Simulation summary

| formula | space group | system | method | remark | heat of formation [eV/atom] | experiment |
|---|---|---|---|---|---|---|
| MgZnAsF | P-6m2 | - | PBE+D3 | - | -1.26 | - |
| Y₂CH₂ | I4̄m2, No. 119 | - | vdW-DF-cx | - | -0.24 | - |
| rutile-type tantalum dioxide | - | - | MACE-MPA-0 (machine-learned potential) | - | -2.74 | - |
| Mo₂Si₈TiW | I4̄m2, No. 119 | - | GGA-PBEsol | - | -0.54 | - |
| HfPd3 | R-3m | - | GGA-PBEsol | - | -0.88 | HfPd3 (P63/mmc): formation enthalpy -354 kJ/mol |
| MnFePtNi | Cmmm | - | r²SCAN | doubtful: it includes the strain energy of another functional's geometry | -0.05 | - |
| InLiO | P4/mmm, No. 123 | - | GGA-PBEsol | - | -1.18 | - |
| SiGeO4 | Cmmm | - | GGA-PBE | - | -1.99 | - |
| BiNZr₃ | Cmcm, No. 63 | - | GGA-PBEsol | doubtful: it includes the strain energy of another functional's geometry | -1.03 | - |
| ScTaO4 | I-4m2 | - | MACE-MPA-0+D3(BJ) (machine-learned potential) | - | -3.38 | - |
| TaTe4 | P4/mcc | - | GGA-PBEsol | - | -0.26 | - |
| Cd₄SSeTe₂ | P4/mmm, No. 123 | - | GGA-PBE | - | -0.32 | - |
| InSSbTe₂ | R3m, No. 160 | - | DFT-LDA | doubtful: it includes the strain energy of another functional's geometry | -0.27 | - |
| MoSe₄W | - | ultrathin sheet | rev-vdW-DF2 | - | -0.52 | - |
| Ca₂H₆Pb | P3̄m1, No. 164 | - | SevenNet-0 (machine-learned potential) | - | -0.27 | - |
| CaIn2 | Fd-3m | - | PET-OMat-S (machine-learned potential) | - | -0.38 | - |
| In2NP | P-3m1 | - | PET-OMat-S (machine-learned potential) | - | 0.41 | - |
| In₂STe | R3̄m, No. 166 | - | PET-MAD-S 1.6 (machine-learned potential) | - | -0.46 | - |
| La₂O₆PbSn | R3̄, No. 148 | - | GGA-PBEsol | - | -2.47 | - |
| MoN₂Nb | R3̄m, No. 166 | - | r²SCAN | doubtful: it includes the strain energy of another functional's geometry | -0.60 | - |
| O₅SbTa | Pmma, No. 51 | - | revTPSS | doubtful: it includes the strain energy of another functional's geometry | -2.00 | - |
| RhCo | P3m1 | P3m1 order with 12% unlike pairs | PW91 | doubtful: it includes the strain energy of another functional's geometry | 0.09 | - |
| Al₄As₅In₂P | Cm, No. 8 | - | GGA-PBEsol | - | -0.35 | - |
| ClCu₂F | P4/mmm, No. 123 | - | GGA-PBEsol | - | -0.51 | - |
| PrNi4B | P6/mmm | - | GGA-PBE | - | -0.41 | - |
| GeS₄Sb₂ | I4̄m2, No. 119 | - | GGA-PBE | doubtful: it includes the strain energy of another functional's geometry | -0.13 | - |
| MgCd4Te5 | I-4m2 | - | GGA-PBE | doubtful: it includes the strain energy of another functional's geometry | -0.47 | - |
| TiWN2 | P4/mmm | - | SevenNet-l3i5 (machine-learned potential) | - | -0.83 | - |
| CCu₃Hg | Pm3̄m, No. 221 | - | GGA-PBE | - | 0.40 | - |
| AlAsGaSb | P3m1, No. 156 | - | PET-OMAD-S (machine-learned potential) | - | -0.19 | - |
| Al₄As₂PSb | R3m, No. 160 | - | GGA-PBEsol | - | -0.34 | - |
| BaCaO₆Ti₂ | P4/mmm, No. 123 | - | WC | doubtful: it includes the strain energy of another functional's geometry | -3.20 | - |